Task: estimate the revPBE result for a sheet of WS2.
Answer: lowest optical-branch frequency at the BZ center (negative for an imaginary mode) 284.3 cm-1

Task: estimate the PBE+U result for FeMn2SO7 [Cm, monoclinic].
Answer: cell volume per atom 12.7 Å³ per atom

Task: estimate the HSE06 result for a sheet of Hg2ClBr3.
Answer: calculated minimum direct band gap 4.003 eV

Task: estimate the PBEsol result for Tl2CdGeTe4 [I-42m, tetragonal] (uniaxial strain ε = -2% along [001]).
Answer: lowest optical-branch frequency at the BZ center (negative for an imaginary mode) -44.12 cm-1

Task: estimate the PBE0 result for ordered CuScS1.5Se0.5 [C2, monoclinic] (uniaxial strain ε = -2% along [100]).
Answer: calculated bandgap 2.86 eV

Task: estimate the PBE result for ordered Hf0.75Ti0.25O2 [P-4m2, tetragonal].
Answer: cell length a 3.557 Å, c 10.52 Å, calculated density 8.871 g cm⁻³ and mean nearest-neighbor separation 2.027 Å

Task: estimate the PBEsol result for rock-salt AgCl (at the lattice parameters of NaCl).
Answer: static dielectric constant κ 21.8
Experiment gives unstrained AgCl (cerargyrite, Fm-3m) a static permittivity of 12.3.

Q: What does r²SCAN give for NaAsNF [R3m, rhombohedral]?
A: The mh* (harmonic average over directions) is 1.299 m_e.

Task: estimate the PBEsol result for ScBiO3 [P63/mmc].
Answer: calculated bandgap 1.77 eV

Q: What does MACE-MPA-0 (machine-learned potential) give for SrHgPI [Pmm2, orthorhombic] (remark: without LO-TO splitting)?
A: The highest phonon wavenumber at q = 0 (without LO–TO splitting) is 305 cm-1.

Task: estimate the PBE result for MnP-type PdSi [Pnma, orthorhombic] (biaxially strained by +0.75% in the (001) plane).
Answer: largest Pd–ligand distance in the first coordination shell 2.924 Å and strain perpendicular to the (001) plane -0.736 %

Q: What does PBEsol give for Na2HgI4 [I-4, tetragonal]?
A: The cell volume per atom is 41.8 Å³ per atom.

Q: What does GFN1-xTB (tight binding) give for TiO2(B) [C2/m] (+2.4% uniaxial strain along [001])?
A: The cell volume per atom is 10.7 Å³ per atom.
Experimentally, unstrained TiO2 (P42/mnm) has a volume of 10.41 Å³/atom (diffraction).

Task: estimate the HSE06@PBE result for Li2Si2O5 [Ccc2, orthorhombic].
Answer: calculated minimum direct band gap 7.185 eV

Q: What does PBEsol give for VSiC2 [P3m1, trigonal] (biaxially strained by -0.8% in the (0001) plane)?
A: The strain perpendicular to the (0001) plane is 0.588 %.

Q: What does PBE give for Ru [Fm-3m]?
A: The cell volume per atom is 13.9 Å³ per atom.
In the lab, Ru (P63/mmc) shows a volume of 13.57 Å³/atom (diffraction).